Calculated properties

Experimentally, CaMnGe2O6 (C2/c) has an ordered moment of 4.17 μB (for Mn, 2 K, neutron powder diffraction). CaMnGe2O6 [C2/c] was studied in r²SCAN, where its maximum site-projected spin moment equals 4.540 μ_B.
Experimentally, SrF2 (Fm-3m) has a = 5.792 Å (cubic) and a density of 4.24 g/cm³ (293 K). cubic SrF2 was studied in PBEsol, where its length of lattice vector a equals 5.767 Å, its density ρ equals 4.349 g/cc and its mean NN distance equals 2.497 Å.
La2CH [R-3m] was studied in PBE, where its calculated Eg equals 0.00 eV.
Within PBE+D3(BJ), trigonal ordered MoSe1.25Te0.75 [P3m1] (biaxially strained by +3.6% in the (0001) plane, cell otherwise fixed) (remark: doubtful: the gap is so narrow that the bands may be crossed or inverted) is found to have a calculated Eg^dir of 0.580 eV.